crystal  symmetry  system  theory  remark  result  measured
VPtNi  Pmmm, orthorhombic  +3% biaxial strain in the (001) plane  PBEsol  -  atomic volume 13.2 A^3/atom  -
Al₄P₃As  I4̄2m, tetragonal  -  PBE0  -  calculated direct band gap 2.914 eV  -
Pb₂SnTiO₆  Pmm2, orthorhombic  +6.75% shear strain between [100] and [001]  PBEsol  -  strain-induced change in total energy 8.265 meV/atom; shear stress component 2.799 GPa  -
Sr₂Tl₂NP  Pmmm, orthorhombic  -  r2SCAN  -  maximum distance from Sr to its first-shell neighbors 3.376 angstrom  -
ZrTiS₄  P3̄m1, trigonal  +3% biaxial strain in the (0001) plane  LDA  -  frequency of the lowest Γ-point optical mode (negative values denote imaginary frequencies) -51.10 cm⁻¹  -
SbNbP2Cl2  P-6m2  -  PBE+D3(BJ)  -  mass density 4.827 g cm⁻³; average distance from each atom to its closest neighbor 2.633 angstrom; lattice parameter a 3.202 angstrom; unit-cell edge length c 13.46 angstrom; ⟨d⟩ from the Cl site to its 3 NNs 2.544 angstrom  -
Fe₃Co₂Pd  P4/mmm, tetragonal  -  RPBE  doubtful: it includes the strain energy of another functional's geometry  formation energy per atom -0.06 eV atom⁻¹  -
ZrCl4  P2/c  -1.2% biaxial strain in the (001) plane  PBE+D3(BJ)  without LO-TO splitting  highest-frequency Γ mode without LO–TO splitting 397 cm⁻¹  -
NbReS₂Se₂  R3m, rhombohedral  +3% biaxial strain in the (0001) plane, other dimensions held  revTPSS  doubtful: the average over energy may be far from the value at the Fermi level itself, and can even change the other way  density of states within about 0.2 eV of the Fermi energy 0.651 states/eV per atom  -
hafnium zirconate  Pmmn, orthorhombic  -1% biaxial strain in the (001) plane  PBEsol  -  calculated direct band gap 4.253 eV  -
NiTiF6  Fm-3m  -  r2SCAN  -  magnetic moment per atom 0.25 Bohr magnetons per atom  -
CoFeNi₆  Cmmm, orthorhombic  -  MEAM (force field)  without LO-TO splitting  highest-frequency Γ mode without LO–TO splitting 308 cm⁻¹  -
InGaB2N4  P-42m  -  PET-OMAD-S+D3(BJ) (machine-learned potential)  -  frequency of the lowest Γ-point optical mode (negative values denote imaginary frequencies) 180.5 cm⁻¹  -
BaSr₂Ru₃O₉  P4/mmm, tetragonal  -3% uniaxial strain along [100], other dimensions held  PBE  -  magnetic moment per atom 0.34 Bohr magnetons per atom  -
FePtPd₂  F4̄3m, cubic  -  SevenNet-0 (machine-learned potential)  without LO-TO splitting  highest-frequency Γ mode without LO–TO splitting 172 cm⁻¹  -
MgZn₂O₃  P3m1, trigonal  P3m1 order with 17% unlike pairs  r2SCAN  -  calculated direct band gap 1.699 eV  MgZn2O3 (alloy, P63mc): band gap 3.99 eV (film, optical transmission)
Al₂PBr  R3m, rhombohedral  on the lattice of Ga2PBr  HSE06@PBE  -  calculated band gap 1.22 eV  -
body-centered cubic tantalum metal  -  -  RPBE  -  density of states within about 0.2 eV of the Fermi energy 1.345 states/eV per atom; average Fermi velocity 5.869 10⁵ m/s  -
Al₂AsSb  P3m1, trigonal  -  r2SCAN  -  atomic volume 26.1 A^3/atom  -
Li₆MgCl₈  Fm3̄m, cubic  -  PBE+D3  doubtful: it includes the strain energy of another functional's geometry  formation energy per atom -1.98 eV atom⁻¹  -
InAl2PAs2  Imm2  +2.4% biaxial strain in the (010) plane  PET-MAD-S 1.6 (machine-learned potential)  -  strain-induced change in total energy 11.65 meV/atom; mean biaxial stress (tension positive) 3.197 GPa  -
Si₃C  P4̄m2, tetragonal  +3.6% biaxial strain in the (001) plane, other dimensions held  r2SCAN  without LO-TO splitting  highest-frequency Γ mode without LO–TO splitting 584 cm⁻¹  -
cubic perovskite yttrium monoaluminate  Pm3̄m, cubic  -  r2SCAN  -  atomic volume 10.0 A^3/atom  YAlO3 (P63/mmc): volume 12.34 Å³/atom (diffraction)
lutetium hafnate pyrochlore  -  -  PBEsol  -  effective mass of electrons 0.50 m_e  -